Calculated properties

With LDA (VWN), we obtain for LaIr2SnSi [I4mm, #107] an electronic DOS in a window of about ±0.2 eV centered on the Fermi energy of 0.365 states/eV per atom.

Calculations on tetragonal SrCuO2 (uniaxially strained by -1.5% along [001]) with r2SCAN yield an electronic DOS in a window of about ±0.2 eV centered on the Fermi energy of 0.175 states/eV per atom, an avg. Fermi velocity v_F of 6.855 10⁵ m/s, an E_strained − E_unstrained of 1.578 meV per atom and a uniaxial stress (tension positive) of -2.562 GPa.

With LAK, we obtain for Mg2Sc2Co [I4/mmm, #139] (pressure: 2 GPa) an electronic DOS in a window of about ±0.2 eV centered on the Fermi energy of 0.292 states/eV per atom, a spin polarisation in the vicinity of the Fermi level of 46.37 % and a largest on-site spin moment of 1.655 Bohr magnetons.

With r²SCAN+rVV10, we obtain for CaAg2Si2 [I4/mmm] an electronic DOS in a window of about ±0.2 eV centered on the Fermi energy of 0.265 states/eV per atom.

With PBEsol, we obtain for IrRu5 [Cmmm, #65] (pressure: 12 GPa) an electronic DOS in a window of about ±0.2 eV centered on the Fermi energy of 0.925 states/eV per atom.

With LDA, we obtain for LaTiP2 [R-3m, #166] an electronic DOS in a window of about ±0.2 eV centered on the Fermi energy of 0.548 states/eV per atom and an avg. Fermi velocity v_F of 4.143 10⁵ m/s.

With LDA, we obtain for Zr2NbSb [Ama2, #40] an electronic DOS in a window of about ±0.2 eV centered on the Fermi energy of 1.362 states/eV per atom.

Calculations on PtPd2In [P4/mmm, #123] with PBEsol yield an electronic DOS in a window of about ±0.2 eV centered on the Fermi energy of 0.816 states/eV per atom, an avg. Fermi velocity v_F of 3.626 10⁵ m/s, a Voigt–Reuss–Hill shear modulus of 58.11 GPa, a VRH-averaged elastic modulus E of 158.3 GPa, a C11 of 237.9 GPa and a C12 of 164.0 GPa.

Calculations on Fe3Co2Ni [C2/m, #12] (pressure: 9 GPa) with HSE12s yield an electronic DOS in a window of about ±0.2 eV centered on the Fermi energy of 0.303 states/eV per atom, a spin polarisation in the vicinity of the Fermi level of -41.98 % and a largest on-site spin moment of 3.253 Bohr magnetons.

With PBEsol, we obtain for bunsenite (nickel monoxide) ((001)-plane biaxial strain: +1.6%) (remark: not the ground state) an electronic DOS in a window of about ±0.2 eV centered on the Fermi energy of 0.872 states/eV per atom, an avg. Fermi velocity v_F of 3.531 10⁵ m/s, a spin polarisation in the vicinity of the Fermi level of -19.77 % and a largest on-site spin moment of 0.998 Bohr magnetons. In experiments on unstrained NiO (Fm-3m), the ordered moment is 2 μB (for Ni, bulk).

Calculations on Ni3N [P6322] (+3% biaxial strain in the (10-10) plane, other dimensions held) with HSE06 yield an electronic DOS in a window of about ±0.2 eV centered on the Fermi energy of 0.373 states/eV per atom, an E_strained − E_unstrained of 22.61 meV per atom and an average in-plane stress (tensile positive) of 11.51 GPa.

With PBEsol, we obtain for Na2Sc2As2O [I4/mmm, #139] (+3.6% strain along the [001] axis, no transverse cell relaxation) an electronic DOS in a window of about ±0.2 eV centered on the Fermi energy of 0.098 states/eV per atom, an E_strained − E_unstrained of 5.182 meV per atom and a uniaxial stress (tension positive) of 2.317 GPa.

With WC+SOC, we obtain for MgPtNiIn [F-43m] an electronic DOS in a window of about ±0.2 eV centered on the Fermi energy of 0.516 states/eV per atom and an avg. Fermi velocity v_F of 6.493 10⁵ m/s.

Calculations on Heusler MnPd2In ((001)-plane biaxial strain: +2%) with LDA (VWN) yield an electronic DOS in a window of about ±0.2 eV centered on the Fermi energy of 0.532 states/eV per atom, an avg. Fermi velocity v_F of 6.101 10⁵ m/s, a spin polarisation in the vicinity of the Fermi level of -27.98 % and a largest on-site spin moment of 3.831 Bohr magnetons. As measured, unstrained MnPd2In (Fm-3m) has an ordered moment of 4.3 μB (powder, for Mn, neutron diffraction).

Calculations on Hf5Te4 [I4/m] (+0.5% biaxial strain in the (001) plane) with BLYP yield an electronic DOS in a window of about ±0.2 eV centered on the Fermi energy of 0.568 states/eV per atom.

Calculations on Ca3YPt4 [I4/mmm, #139] (uniaxially strained by +0.75% along [001]) with AM05 yield an electronic DOS in a window of about ±0.2 eV centered on the Fermi energy of 0.312 states/eV per atom.

With r²SCAN+SOC, we obtain for CePt2Al2 [P4/nmm, #129] (remark: doubtful) an electronic DOS in a window of about ±0.2 eV centered on the Fermi energy of 0.829 states/eV per atom.

With TM, we obtain for CaMgCd2Al2 [P-3m1] an electronic DOS in a window of about ±0.2 eV centered on the Fermi energy of 0.401 states/eV per atom.

With MS-PBEl, we obtain for Pd3In2Sn3 [R-3m, #166] an electronic DOS in a window of about ±0.2 eV centered on the Fermi energy of 0.353 states/eV per atom.

With LDA, we obtain for IrNi4 [I4/mmm, #139] an electronic DOS in a window of about ±0.2 eV centered on the Fermi energy of 1.732 states/eV per atom, a spin polarisation in the vicinity of the Fermi level of -30.93 %, a largest on-site spin moment of 0.513 Bohr magnetons and an atomic orbital magnetic moment (most magnetic element) of 0.028 Bohr magnetons.

With r2SCAN, we obtain for Mn2Rh3Bi [P-3m1, #164] an electronic DOS in a window of about ±0.2 eV centered on the Fermi energy of 0.294 states/eV per atom, a spin polarisation in the vicinity of the Fermi level of 69.48 % and a largest on-site spin moment of 3.952 Bohr magnetons.

Calculations on BaMg2LaFe [P4/mmm, #123] (under biaxial strain of +2% in the (001) plane, other dimensions fixed) with AM05 yield an electronic DOS in a window of about ±0.2 eV centered on the Fermi energy of 0.906 states/eV per atom.

Calculations on La6CoSn2 [P-62m] (+1.5% biaxial strain in the (0001) plane) with r²SCAN+rVV10 yield an electronic DOS in a window of about ±0.2 eV centered on the Fermi energy of 1.243 states/eV per atom, an E_strained − E_unstrained of 3.415 meV per atom and an average in-plane stress (tensile positive) of 1.175 GPa.

Calculations on LaHgGa2Al4 [P4/mmm, #123] with PBEsol yield an electronic DOS in a window of about ±0.2 eV centered on the Fermi energy of 0.341 states/eV per atom, a Voigt–Reuss–Hill shear modulus of 39.32 GPa, a VRH-averaged elastic modulus E of 100.6 GPa, a C11 of 103.8 GPa, a C12 of 58.43 GPa and a C13 of 56.48 GPa.

With LDA, we obtain for Ag5PdAl [P1, #1] an electronic DOS in a window of about ±0.2 eV centered on the Fermi energy of 0.311 states/eV per atom.

Calculations on Nb3GaN [Cmcm, #63] ((001)-plane biaxial strain: +1.6%) with PBEsol yield an electronic DOS in a window of about ±0.2 eV centered on the Fermi energy of 0.501 states/eV per atom, an E_strained − E_unstrained of 8.338 meV per atom and an average in-plane stress (tensile positive) of 5.742 GPa.

With PBEsol, we obtain for Sc4PdNi3 [R-3m, #166] ((0001)-plane biaxial strain: -1%) an electronic DOS in a window of about ±0.2 eV centered on the Fermi energy of 0.673 states/eV per atom, an E_strained − E_unstrained of 2.009 meV per atom and an average in-plane stress (tensile positive) of -2.026 GPa.

With r2SCAN, we obtain for PbCuO2 [Cmmm] (on the lattice of CaCuO2) an electronic DOS in a window of about ±0.2 eV centered on the Fermi energy of 0.294 states/eV per atom.

With HSE03+SOC, we obtain for Pd5Ag2Se [I4mm, #107] (same cell size and shape as Pd5Ag2Te) an electronic DOS in a window of about ±0.2 eV centered on the Fermi energy of 0.334 states/eV per atom.

With r²SCAN+rVV10, we obtain for CuPbS3 [P2_1/m, #11] (same cell size and shape as CuGeS3) (remark: doubtful: a control may not isolate what it is meant to, or may not be quite as described) an electronic DOS in a window of about ±0.2 eV centered on the Fermi energy of 0.292 states/eV per atom.

Calculations on MgHg2Te3 [P-3m1, #164] (same cell size and shape as CdHg2Te3) with mBEEF yield an electronic DOS in a window of about ±0.2 eV centered on the Fermi energy of 0.531 states/eV per atom.

With HSE06, we obtain for La3FeSn [P4mm, #99] an electronic DOS in a window of about ±0.2 eV centered on the Fermi energy of 0.348 states/eV per atom.